Calculated properties

When a Ge_{As} center in tetragonal AsCa₂K₂P in P4mm (1 in 4) is calculated with SCAN0, the theoretical maximum bandgap in the neighbourhood of the Fermi energy is 1.167 eV, the theoretical HOMO-LUMO energy gap ΔE_HL is 0.000 eV, the total spin magnetic moment of the cell is 1 μ_B and the largest single-site spin moment (m_max) is 0.304 μ_B. When monoclinic Ge₆Se₃SnTe₄ in Cm is calculated with optB88-vdW, the theoretical maximum bandgap in the neighbourhood of the Fermi energy is 0.271 eV and the theoretical HOMO-LUMO energy gap ΔE_HL is 0.271 eV. We ran HSE on a Sb_{Te} center (site 1 of 2) in orthorhombic Pb₅SSe₂Te₂ in Fmm2 (1 in 6) and found that its theoretical maximum bandgap in the neighbourhood of the Fermi energy is 0.434 eV and its theoretical HOMO-LUMO energy gap ΔE_HL is 0.000 eV. We ran HISS on trigonal cesium chlorostannate in P3̄m1 and found that its theoretical maximum bandgap in the neighbourhood of the Fermi energy is 4.807 eV and its theoretical HOMO-LUMO energy gap ΔE_HL is 4.807 eV. In the lab, Cs2SnCl6 (vacancy-ordered double perovskite, Fm-3m) shows a band gap of 3.9 eV. We ran optB88-vdW on alpha-V2O5 in Pmmn and found that its theoretical maximum bandgap in the neighbourhood of the Fermi energy is 1.845 eV and its theoretical HOMO-LUMO energy gap ΔE_HL is 1.845 eV. In the lab, it shows a band gap of 2.34 eV. When an In_{Ga} center (site 4 of 5) in trigonal Al₃Ga₅Se₅Te₃ in P3m1 (1 in 15) is calculated with r2SCAN+D3(BJ), the theoretical maximum bandgap in the neighbourhood of the Fermi energy is 0.903 eV and the theoretical HOMO-LUMO energy gap ΔE_HL is 0.903 eV. When a neutral Mn_{Sc} center in orthorhombic MnO₈Sc₂Te in Cmmm (24-atom cell) is calculated with evGW0@r2SCAN, the theoretical maximum bandgap in the neighbourhood of the Fermi energy is 1.082 eV and the theoretical HOMO-LUMO energy gap ΔE_HL is 1.082 eV. We ran vdW-DF2 on a Sb_{Bi} center in triclinic BiNO₅Sr in P1 (1 in 4) and found that its theoretical maximum bandgap in the neighbourhood of the Fermi energy is 1.879 eV and its theoretical HOMO-LUMO energy gap ΔE_HL is 1.879 eV. We ran DSH on Fischer's salt (CoK₃N₆O₁₂) and found that its theoretical maximum bandgap in the neighbourhood of the Fermi energy is 7.255 eV and its theoretical HOMO-LUMO energy gap ΔE_HL is 7.255 eV. When a Cl_{Te} center (site 3 of 3) in monoclinic gallium monotelluride in C2/m (1 in 18) is calculated with HSE06+D3(BJ), the theoretical maximum bandgap in the neighbourhood of the Fermi energy is 1.417 eV and the theoretical HOMO-LUMO energy gap ΔE_HL is 0.000 eV. Measurements on undoped GaTe (C2/m) find a band gap of 1.8 eV (0 K). We ran BLYP on rock-salt lead monoselenide and found that its theoretical maximum bandgap in the neighbourhood of the Fermi energy is 0.460 eV and its theoretical HOMO-LUMO energy gap ΔE_HL is 0.460 eV. Measurements on PbSe (Fm-3m) find a band gap of 0.27 eV (halite). We ran DD-RSH-CAM on a neutral Ca vacancy in CaMgTi2O6 in R3 (40-atom cell) (remark: doubtful) and found that its theoretical maximum bandgap in the neighbourhood of the Fermi energy is 3.054 eV. We ran HSE on a Cd_{Cu} center in tetragonal CuInMg₂S₄ in I4̄2m (1 in 4) and found that its theoretical maximum bandgap in the neighbourhood of the Fermi energy is 2.010 eV and its theoretical HOMO-LUMO energy gap ΔE_HL is 0.000 eV. We ran AM05 on B3 lithium chloride and found that its theoretical maximum bandgap in the neighbourhood of the Fermi energy is 6.076 eV and its theoretical HOMO-LUMO energy gap ΔE_HL is 6.076 eV. Experiment gives LiCl (Fm-3m) a band gap of 9.5 eV (approximate, exciton absorption not clearly separated, optical absorption). We ran RS-DDH on an Ir_{Ta} center in perovskite potassium metatantalate (1 in 7) and found that its theoretical maximum bandgap in the neighbourhood of the Fermi energy is 1.822 eV, its total spin magnetic moment of the cell is 2 μ_B and its largest single-site spin moment (m_max) is 1.148 μ_B. In experiments on undoped KTaO3 (perovskite, Pm-3m), the band gap is 3.5 eV (approximate). We ran HSE on Si substituting for In in KInO2 in R-3m (1 in 7) and found that its theoretical maximum bandgap in the neighbourhood of the Fermi energy is 3.268 eV and its theoretical HOMO-LUMO energy gap ΔE_HL is 0.000 eV. We ran HSE on monoclinic Al₄GaInSb₆ in Pm and found that its theoretical maximum bandgap in the neighbourhood of the Fermi energy is 1.361 eV and its theoretical HOMO-LUMO energy gap ΔE_HL is 1.361 eV. We ran evGW0@r2SCAN on tetragonal AlClH₄Na₂O₄ in P4/nmm and found that its theoretical maximum bandgap in the neighbourhood of the Fermi energy is 8.205 eV and its theoretical HOMO-LUMO energy gap ΔE_HL is 8.205 eV. We ran Hartree-Fock on a neutral Li interstitial in double perovskite Ba2MoNiO6 in Fm-3m (40-atom cell) (remark: not the ground state) and found that its theoretical maximum bandgap in the neighbourhood of the Fermi energy is 4.555 eV. We ran r2SCAN+rVV10 on a Ti_{Ga} center (site 1 of 2) in monoclinic Ga₂InSb₃ in Cc (1 in 12) and found that its theoretical maximum bandgap in the neighbourhood of the Fermi energy is 0.339 eV and its theoretical HOMO-LUMO energy gap ΔE_HL is 0.339 eV. We ran r²SCAN on rhombohedral CsCu₃K₂Sb₂ in R3̄m and found that its theoretical maximum bandgap in the neighbourhood of the Fermi energy is 1.299 eV and its theoretical HOMO-LUMO energy gap ΔE_HL is 1.299 eV. When Hf substituting for Bi in Bi4Si3O12 in I-43d (1 in 8) is calculated with r²SCAN, the theoretical maximum bandgap in the neighbourhood of the Fermi energy is 3.093 eV and the theoretical HOMO-LUMO energy gap ΔE_HL is 0.000 eV. Experiment gives undoped Bi4Si3O12 (I-43d) an optical gap of 4.35 eV (single crystal, transmission cut-off wavelength). When BaSO4 in Pnma is calculated with evGW0@r2SCAN, the theoretical maximum bandgap in the neighbourhood of the Fermi energy is 9.261 eV and the theoretical HOMO-LUMO energy gap ΔE_HL is 9.261 eV. When N substituting for O (site 7 of 9) in YLuO3 in Cm (1 in 18) is calculated with HSE, the theoretical maximum bandgap in the neighbourhood of the Fermi energy is 2.735 eV, the theoretical HOMO-LUMO energy gap ΔE_HL is 2.255 eV, the total spin magnetic moment of the cell is 1 μ_B and the largest single-site spin moment (m_max) is 0.714 μ_B. We ran RS-DDH on a neutral Cs interstitial in Cs3H2F in P-3m1 (24-atom cell) and found that its theoretical maximum bandgap in the neighbourhood of the Fermi energy is 4.104 eV, its total spin magnetic moment of the cell is 1 μ_B and its largest single-site spin moment (m_max) is 0.029 μ_B. We ran PBEsol+D3(BJ) on a neutral Va_{O} center (6-fold site) in orthorhombic BaLa₂MgO₅ in Immm (45-atom cell) and found that its theoretical maximum bandgap in the neighbourhood of the Fermi energy is 2.327 eV and its theoretical HOMO-LUMO energy gap ΔE_HL is 0.066 eV. When monoclinic CsI₄In₂K in P2/m is calculated with GGA-PBEsol, the theoretical maximum bandgap in the neighbourhood of the Fermi energy is 2.081 eV and the theoretical HOMO-LUMO energy gap ΔE_HL is 2.081 eV. When tetragonal Ag₂GeHgTe₄ in I4̄ is calculated with HSE, the theoretical maximum bandgap in the neighbourhood of the Fermi energy is 0.567 eV and the theoretical HOMO-LUMO energy gap ΔE_HL is 0.567 eV. We ran TPSSh on trigonal O₉Pb₃TiZr₂ in P3m1 and found that its theoretical maximum bandgap in the neighbourhood of the Fermi energy is 3.692 eV and its theoretical HOMO-LUMO energy gap ΔE_HL is 3.692 eV. When a P_{C} center (site 2 of 5) in monoclinic ordered Sn₀.₂Si₀.₈C in Cm (1 in 15) is calculated with GGA-PBEsol, the theoretical maximum bandgap in the neighbourhood of the Fermi energy is 0.919 eV and the theoretical HOMO-LUMO energy gap ΔE_HL is 0.000 eV. When monoclinic CdLiRbS₂ in C2/m is calculated with DD-RSH-CAM, the theoretical maximum bandgap in the neighbourhood of the Fermi energy is 3.882 eV and the theoretical HOMO-LUMO energy gap ΔE_HL is 3.882 eV. We ran r2SCAN+D3(BJ) on orthorhombic AlAs₂In₃Sb₂ in Pmm2 and found that its theoretical maximum bandgap in the neighbourhood of the Fermi energy is 0.340 eV and its theoretical HOMO-LUMO energy gap ΔE_HL is 0.340 eV.